Computed values

When Cr₃GaB₄ (#47) ((001) biaxial strain, ε = +3.6%) is calculated with SevenNet-l3i5 (machine-learned potential), the energy relative to the unstrained cell is 24.00 meV/atom and the mean in-plane stress, positive in tension is 11.84 GPa.

We ran DFT-PBEsol on NbN (#189) and found that its volume is 11.2 Å³ per atom. When NbN (Fm-3m) is measured, the volume is 10.57 Å³/atom (diffraction).

When Al4P2AsSb (Cm) (+3% uniaxial strain along [010], other dimensions held) is calculated with PBE0@PBE, the calculated smallest direct gap is 2.292 eV.

We ran PBE+D3(BJ) on PtAs₂ (#139) and found that its lowest optical phonon at the zone centre (negative if imaginary) is 29.98 cm⁻¹.

When ordered Sn₀.₀₆₂₅Si₀.₄₃₇₅Ge₀.₅ (#115) is calculated with PW91, the hole mass (harmonic mean over directions) is 0.114 m_e, the shear modulus (Hill average) is 50.91 GPa, the Young's modulus (Hill average) is 123.0 GPa, the elastic constant C11 is 146.0 GPa and the elastic constant C12 is 19.78 GPa.

When Li₂InBiS₄ (#12) is calculated with PET-MAD-S 1.6+D3(BJ) (machine-learned potential) (remark: without LO-TO splitting), the highest zone-center phonon frequency is 293 cm⁻¹.

We ran r2SCAN+D3(BJ) on CuSn3O4 (P4mm) (+1.6% biaxial strain in the (001) plane) and found that its density of states within about 0.2 eV of the Fermi level is 0.207 states/eV per atom, its energy relative to the unstrained cell is 5.398 meV/atom and its mean in-plane stress, positive in tension is 3.348 GPa.

When GdRu2 (Fd-3m) (on the lattice of GdFe2) is calculated with DFT-PBEsol, the largest spin moment on one atom is 6.765 μB.